Compound; Symmetry; System; Method; Remark; V/N [A^3/atom]; expt.
B2 PdIn; -; +1.5% uniaxial strain along [111]; LAK; -; 19; -
SnPb3CGe3; P3m1; -; r2SCAN; -; 28; -
ordered Mg0.75Hg0.25Te; P-43m, No. 215; -; PET-OMat-S (machine-learned potential); -; 35; -
Rb2K3AgO2Te; Pmm2; +3% biaxial strain in the (100) plane; PBEsol; -; 32; -
CdHg5Se2Te4; Cm, No. 8; at 3 GPa; r2SCAN; -; 31; -
Hf2Zr2C; P4/mmm, No. 123; -; PBEsol; -; 19; -
GdNi4In; F-43m, No. 216; -; SCAN+rVV10; -; 14; -
AuAlS2; R-3m, No. 166; +2% biaxial strain in the (0001) plane; PBEsol; -; 20; -
wurtzite ZnTe; -; +2.4% biaxial strain in the (10-10) plane; vdW-DF3-opt1; -; 29; unstrained ZnTe (P63mc): volume 27.59 Å³/atom (diffraction)
HfTeSe4; C2/m, No. 12; -; rVV10; -; 27; -
La2Mn4AlGa3C2; I4mm; -; r2SCAN; -; 16; -
NaBaNb2O6; P4/mmm, No. 123; -; HSE06; -; 13; -
Y3Au2Ga; P4/mmm, No. 123; -0.75% uniaxial strain along [100]; PBEsol; -; 22; -
ordered Sn0.5Ge0.5S0.5Se0.5; R3m, No. 160; at 0.5 GPa; r2SCAN; -; 24; -
CaTlInBr4; Cm, No. 8; -; PET-OMAD-S (machine-learned potential); -; 33; -
RbPSe3; Immm, No. 71; -; PBEsol+D3(BJ); doubtful: it relaxed to a cell whose proportions differ from the given one's by over 8%; 26; RbPSe3 (P3121): volume 29.22 Å³/atom (100 K, diffraction)
Ga4Al2N3P3; P3m1, No. 156; -; r2SCAN; -; 15; -
SrAu2; Fd-3m; -; optB86b-vdW; -; 23; SrAu2 (Imma): volume 24.15 Å³/atom (diffraction)
TaW2MoSi8; Pmmm, No. 47; -; HSE06; -; 14; -
Li2HgBr4; I-42m, No. 121; at 0.5 GPa; PBEsol; -; 27; -
V2Co3; I4/mmm, No. 139; at 16 GPa; r2SCAN; -; 11; -
NbZrCN; Pmm2; -; r2SCAN-L; -; 12; -
Co4AlIn2Ge; Pmmm, No. 47; -; PBEsol; -; 13; -
AgGaSe2; Pmn21, No. 31; -; MACE-MPA-0 (machine-learned potential); -; 26; AgGaSe2 (I-42d): volume 24.42 Å³/atom (diffraction)
NaLuPo2; R-3m, No. 166; -; vdW-DF-C09; -; 32; -
PbSi3; P-4m2, No. 115; -; r2SCAN; -; 24; -
TiTaW2; F-43m; -; EAM (force field); -; 17; -
ordered MgS0.6Se0.2Te0.2; Imm2, No. 44; -; PET-OMat-S+D3(BJ) (machine-learned potential); -; 25; -
ordered Zr0.5Ti0.5Zn5; C2/m, No. 12; -; PBEsol; -; 15; -
SrCaPt3Zn; R3m, No. 160; +0.75% uniaxial strain along [1-100]; r2SCAN; -; 19; -
VCoGe; P63/mmc, No. 194; -0.8% biaxial strain in the (0001) plane; r2SCAN; -; 12; -
RhCu2Al4; R-3m, No. 166; -; r2SCAN+SOC; -; 14; -